Simulation summary

Ag$_2$La$_2$Ca$_2$SeS$_5$ (space group Cm) by PBEsol → cell volume per atom 23.5 Å³/atom
CdZnSSe (space group Pmc2$_1$) by MS0 → cell volume per atom 24.1 Å³/atom
Ir$_2$TaMg (space group P4/mmm) by r2SCAN → cell volume per atom 15.6 Å³/atom
VTaSi$_2$As$_2$ (space group P4mm) by HSE06 → cell volume per atom 15.0 Å³/atom
SiC (space group P3m1), +3% equibiaxial strain in (11$\bar{2}$0) by r2SCAN+D3(BJ)-ATM → cell volume per atom 10.8 Å³/atom [expt.: unstrained SiC (24-layer polytype, R3m): volume 10.37 Å³/atom (diffraction)]
In$_2$IClBr$_4$ (space group P1) by r2SCAN+D3(BJ) → cell volume per atom 32.4 Å³/atom
Fe$_3$Mn (space group Pm$\bar{3}$m) by PBEsol (remark: doubtful) → cell volume per atom 10.0 Å³/atom
TaNb (space group Fd-3m) by TM → cell volume per atom 17.9 Å³/atom
Ni$_2$CuPt$_3$Nb$_6$ (space group C2/m) by vdW-DF2 → cell volume per atom 16.7 Å³/atom
Al$_2$Zn$_2$Ca (space group P4/nmm) by r2SCAN+SOC → cell volume per atom 19.2 Å³/atom
MgC$_2$ (space group P4$_2$/mnm) by MACE-MPA-0 (machine-learned potential) → cell volume per atom 12.8 Å³/atom
RuY$_2$Ca (space group P4/mmm) by PBEsol → cell volume per atom 27.3 Å³/atom
WSTe (space group R3m), at 3 GPa by r2SCAN+rVV10 → cell volume per atom 20.4 Å³/atom
Al$_2$CoLaMg (space group P4/mmm) by LDA → cell volume per atom 19.1 Å³/atom
YTi$_2$S (space group R3m) by r2SCAN → cell volume per atom 20.4 Å³/atom
TiRu$_2$Ta (space group Fm$\bar{3}$m) by PBEsol → cell volume per atom 14.8 Å³/atom
ZnRu$_6$Si (space group P4/mmm) by LDA → cell volume per atom 12.9 Å³/atom
SnGaAg$_2$Sr (space group C2) by r2SCAN → cell volume per atom 23.5 Å³/atom
ZnAuCsSe$_2$ (space group Cmme) by r2SCAN+D4 → cell volume per atom 28.7 Å³/atom
Ga$_3$AuPd$_2$Mg$_3$ (space group P$\bar{6}$2m) by PBEsol → cell volume per atom 16.6 Å³/atom
Al$_6$CoRu$_5$ (space group P4/mmm) by PBEsol → cell volume per atom 12.9 Å³/atom
ScLiTe$_2$ (space group P3m1) by PBEsol → cell volume per atom 27.5 Å³/atom
K2BiO3F (space group I4mm) by HSE06 → cell volume per atom 16.7 Å³/atom
Mg$_3$Ga$_3$Si$_2$TaO$_{14}$ (space group P321) by r2SCAN → cell volume per atom 11.0 Å³/atom
Al$_2$Zn$_4$Ba$_2$SiGe (space group Amm2) by PBEsol → cell volume per atom 21.0 Å³/atom
BaMg2Ag2 (space group I4/mmm) by LDA → cell volume per atom 24.2 Å³/atom
W7Ir (space group C2/m) by r2SCAN → cell volume per atom 15.7 Å³/atom
Al$_4$HgAs$_4$Se (space group R3m) by r2SCAN → cell volume per atom 23.9 Å³/atom
NbZr2SiC4 (space group P3m1) by HSE06 → cell volume per atom 14.2 Å³/atom
Ge3Si5 (space group P-4m2), +2.4% biaxial strain in the (110) plane by PET-OMat-S (machine-learned potential) → cell volume per atom 22.2 Å³/atom
Al$_3$Rh$_2$Nb (space group P4/mmm), -1% equibiaxial strain in (001) by OFR2 → cell volume per atom 14.1 Å³/atom
HfRbCsBr$_6$ (space group I$\bar{4}$) by r2SCAN (remark: doubtful) → cell volume per atom 35.6 Å³/atom